LaBi3 (Pm-3m): theory against experiment

Lattice constant a. Calculations give 4.939 Å with DFT-PBEsol, 5.008 Å with DFT-r2SCAN and 5.025 Å with DFT-PBE. Experiment gives 4.99 Å.